First-principles data

1. YLuBi2 (P4/mmm, No. 123): DFT-LDA calculated band-gap energy 0.00 eV
2. LaAg5Se4 (C2/m, No. 12), +0.8% biaxial strain in the (100) plane: GGA-PBEsol average volume per atom 23.5 Å³/atom
3. In2GaAlN4 (Amm2): GFN1-xTB (tight binding) average volume per atom 14.7 Å³/atom
4. Zr4C3O (R-3m, No. 166): r²SCAN near-Fermi-level density of states (DOS, window half-width ≈ 0.2 eV) 0.323 states/eV per atom
5. PbN3Cl (P2_1/m, No. 11): MS1 (remark: doubtful) orientationally averaged effective hole mass (harmonic average) 0.910 mₑ
6. CaAg2GeS4 (I-42m, No. 121), -1.5% uniaxial strain along [001]: vdW-DF3-opt1 calculated band-gap energy 0.00 eV
7. Mg8SnSi3O16 (Pm, No. 6): GGA-PBEsol formation energy from the elements -2.74 eV atom⁻¹
8. Ba3Zn2Sn4 (C2/m, No. 12), +1% biaxial strain in the (001) plane: optB88-vdW near-Fermi-level density of states (DOS, window half-width ≈ 0.2 eV) 0.247 states/eV per atom
9. V2FePt5 (Cmmm, No. 65): MACE-MPA-0 (machine-learned potential) formation energy from the elements -0.46 eV atom⁻¹
10. Li2MgCl4 (Cmmm, No. 65): GGA-PBEsol CBM effective mass 0.40 mₑ
11. SrGe2I6 (C2/m, No. 12), -2% biaxial strain in the (001) plane: r2SCAN+rVV10 CBM effective mass 0.45 mₑ
12. Zn2CdSe3 (Cmc2_1, No. 36): r²SCAN ρ 5.387 g/cc, average distance from each atom to its closest neighbor 2.489 angstrom, unit-cell parameter a 12.34 angstrom, b lattice parameter 7.132 angstrom, unit-cell parameter c 6.727 angstrom, mean distance between the selenium site and the 4 closest atoms 2.525 angstrom
13. C13H10N4O5 (C2, No. 5): rVV10 average volume per atom 9.6 Å³/atom; vs expt.: volume = 9.89 Å³/atom (120 K, diffraction)
14. C6H5ClN2 (P-1, No. 2): optB88-vdW calculated smallest direct gap 2.277 eV
15. V5S2 (I4/mmm, No. 139): PBEsol+DMFT largest persistent d-electron local moment in the paramagnet 0.203 Bohr magnetons, largest instantaneous d-shell magnetic moment 1.885 Bohr magnetons, m*/m_band 1.286
16. Zr2CrAg (P4/mmm, No. 123): N12 average volume per atom 18.3 Å³/atom